Calculated properties

Formula; Space group; Case; Functional; Result; measured
gallium telluride (Ga2Te5); I4/m, no. 87; Ca incorporated on the Te sublattice (Ca(Te)) (3-fold site), site fraction 1/20; DFT-HSE06; "cell parameter a 8.264 Å; c 6.875 Å; mean dopant-site bond length (CN = 2) 3.165 Å; volume change per atom 2.841 %"; -
barium titanium ruthenium oxide (Ba2TiRuO6); Cmmm, no. 65; -; DFT-r2SCAN; "cell parameter a 5.650 Å; b 5.651 Å; c 8.022 Å"; -
MnN4PZn2; Fmm2, no. 42; Sn incorporated on the P sublattice (Sn(P)), site fraction 1/4; DFT-r2SCAN; "cell parameter a 6.388 Å; b 6.381 Å; c 8.702 Å; mean dopant-site bond length (CN = 4) 2.034 Å; volume change per atom 3.798 %"; -
δ-NW; -; Co incorporated on the W sublattice (Co(W)), site fraction 1/18; DFT-r2SCAN; "cell parameter a 2.846 Å; c 2.888 Å; mean dopant-site bond length (CN = 6) 2.256 Å; volume change per atom -0.515 %"; -
ScZr2Co intermetallic; Pnma, no. 62; -; DFT-r2SCAN; "cell parameter a 6.199 Å; b 9.082 Å; c 5.740 Å; ρ 5.885 g/cc; average nearest-neighbor distance 2.521 Å; shortest interatomic contact 2.509 Å"; -
ordered Mg0.25Cd0.75Te; I-42m, no. 121; -; DFT-r2SCAN; "cell parameter a 6.535 Å; c 13.07 Å"; -
CaZn2Si2; I4/mmm; -; DFT-r2SCAN; "cell parameter a 4.207 Å; c 10.11 Å; ρ 4.214 g/cc; average nearest-neighbor distance 2.576 Å; shortest interatomic contact 2.339 Å"; a = 4.173, c = 10.576 Å (single crystal, single-crystal X-ray diffraction)
Nb2In intermetallic; P2_1/m, no. 11; -; DFT-r2SCAN; "cell parameter a 3.521 Å; b 4.670 Å; c 7.174 Å; ρ 8.731 g/cc; average nearest-neighbor distance 2.860 Å; mean nearest-neighbour (NN) distance of niobium for a coordination number of 10 2.957 Å"; -